DFT results

[GGA-PBEsol] hexagonal zirconium nitride (ZrN) [P63/mmc, hexagonal]: a-axis length = 3.169 Å, unit cell dimension c = 5.639 Å, ρ = 7.125 g/cm3, average nearest-neighbor distance = 2.310 Å, shortest nearest-neighbor distance = 2.310 Å; vs experimental value: ZrN (cubic, Fm-3m): density 7.09 g/cm³ (298 K)
[GGA-PBEsol] cotunnite-type strontium hydride [Pnma, orthorhombic], lanthanum-for-strontium substitution, on 1 of 8 sublattice sites: a-axis length = 6.187 Å, b = 3.830 Å, unit cell dimension c = 7.185 Å, mean dopant–neighbour distance over the 9 closest atoms = 2.461 Å, relative variation of the volume per atom = -0.717 %
[GGA-PBEsol] rhombohedral scandium aluminate (ScAlO3) [R3c, rhombohedral], magnesium-for-aluminum substitution, on 1 of 8 sublattice sites: a-axis length = 5.093 Å, unit cell dimension c = 13.26 Å, mean dopant–neighbour distance over the 6 closest atoms = 2.045 Å, relative variation of the volume per atom = 1.844 %
[r²SCAN] trigonal strontium gallium aluminum arsenide SrGaAl2As [P3m1, trigonal], germanium-for-gallium substitution, on 1 of 6 sublattice sites: a-axis length = 4.250 Å, unit cell dimension c = 7.457 Å, mean dopant–neighbour distance over the 4 closest atoms = 2.537 Å, relative variation of the volume per atom = -0.349 %
[r²SCAN] cubic ordered Sn0.25Si0.75C [P-43m, cubic], boron-for-carbon substitution, on 1 of 16 sublattice sites: a-axis length = 4.545 Å, mean dopant–neighbour distance over the 4 closest atoms = 2.037 Å, relative variation of the volume per atom = 1.255 %
[r²SCAN] tetragonal ordered Cd0.5Hg0.5Te [P-4m2, tetragonal]: a-axis length = 4.648 Å, unit cell dimension c = 6.560 Å
[GGA-PBE] Pd-Au compound PdAu, (11-20) film, slab thickness ca. 7 Å, Miller indices {110} referred to the underlying cubic lattice: a-axis length = 4.933 Å, b = 4.975 Å, average nearest-neighbor distance = 2.782 Å, separation of the outermost nuclei along the surface normal = 5.741 Å
[r2SCAN+D3(BJ)] monoclinic BiSbSeTe2 [Pm, monoclinic]: a-axis length = 7.366 Å, b = 4.259 Å, unit cell dimension c = 10.49 Å, ρ = 6.880 g/cm3, average nearest-neighbor distance = 2.922 Å, β (conventional cell) = 102.7 deg
[GGA-PBEsol] Zr3CN [R3c]: a-axis length = 5.656 Å, unit cell dimension c = 15.80 Å
[GGA-PBE] tetragonal Fe-Co-Pt compound Fe3Co5Pt2 [P4/mmm, tetragonal], iridium-for-cobalt substitution (8-fold site), on 1 of 20 sublattice sites: a-axis length = 2.809 Å, unit cell dimension c = 15.75 Å, mean dopant–neighbour distance over the 8 closest atoms = 2.527 Å, relative variation of the volume per atom = 1.057 %
[LDA] wurtzite InP [P63mc]: a-axis length = 4.116 Å, unit cell dimension c = 6.757 Å; vs experimental value: InP (P63mc): a = 4.142, c = 6.801 Å (nanostructure, X-ray diffraction)
[r²SCAN] Hf2TiNb3N6 [P3m1], C substituting for N (site 1 of 6), 1 in 24: a-axis length = 3.025 Å, unit cell dimension c = 16.36 Å, mean dopant–neighbour distance over the 6 closest atoms = 2.219 Å, relative variation of the volume per atom = 0.246 %